MnCo2Al in Fm-3m, +2.4% biaxial strain in the (111) plane, other dimensions held; r2SCAN+rVV10; magnetic moment: 1.07 Bohr magnetons per atom [experiment: unstrained MnCo2Al (Fm-3m): saturation moment per atom = 0.99 μB (polycrystal, 5 K, SQUID magnetometry)]
nickelous oxide in R$\bar{3}$m, -2.25% uniaxial strain parallel to [11$\bar{2}$0]; PBEsol; magnetic moment: 0.00 Bohr magnetons per atom
GdIr2Ga2 in I4/mmm, -2% uniaxial strain along [001]; PBEsol+U; magnetic moment: 1.44 Bohr magnetons per atom
Ni$_{3}$Fe$_{3}$Sb$_{2}$As in P$\bar{6}$; HSE06 (remark: not the ground state); magnetic moment: 0.88 Bohr magnetons per atom
VSTe in P3m1; PBEsol+SOC; magnetic moment: 0.37 Bohr magnetons per atom
BaNi2Sn2O7 in I4/mmm; PBEsol+SOC (remark: not the ground state); magnetic moment: 0.32 Bohr magnetons per atom
GaInCo$_{4}$Y$_{4}$ in C2/m; r2SCAN; magnetic moment: 0.36 Bohr magnetons per atom
Al$_{2}$GaFe$_{3}$ in P4/mmm; AM05 (remark: doubtful: the cell isn't fully relaxed); magnetic moment: 0.21 Bohr magnetons per atom
BaErB2O6 in R-3; r2SCAN; magnetic moment: 0.40 Bohr magnetons per atom
elpasolite CuKCs$_{2}$F$_{6}$, (111) plane strained biaxially by -0.8%; HSE06; magnetic moment: 0.20 Bohr magnetons per atom
cupric selenite in P$\bar{1}$; vdW-DF-cx (remark: not the ground state); magnetic moment: 0.19 Bohr magnetons per atom [experiment: CuSeO3 (Pnma): saturation moment per atom = 0.14 μB (powder, magnetometry)]
awaruite (FeNi$_{3}$), -1% uniaxial strain parallel to [110]; PBEsol+SOC; magnetic moment: 1.17 Bohr magnetons per atom [experiment: unstrained FeNi3 (Pm-3m): saturation moment per atom = 1.183 μB (magnetic induction)]
rocksalt chromium monocarbide; r2SCAN+rVV10; magnetic moment: 0.93 Bohr magnetons per atom
MnCaF$_{6}$ in R$\bar{3}$, (0001) plane strained biaxially by +0.5%; r2SCAN+rVV10 (remark: doubtful: it relaxed to a cell whose proportions differ from the given one's by over 8%); magnetic moment: 0.38 Bohr magnetons per atom
SnCo$_{2}$La$_{2}$Si in P4mm; LDA; magnetic moment: 0.21 Bohr magnetons per atom
AgNi$_{4}$Nd in F$\bar{4}$3m; PBEsol+SOC (remark: doubtful: the run may have ended in a false, metastable or unconverged electronic or spin state); magnetic moment: 0.01 Bohr magnetons per atom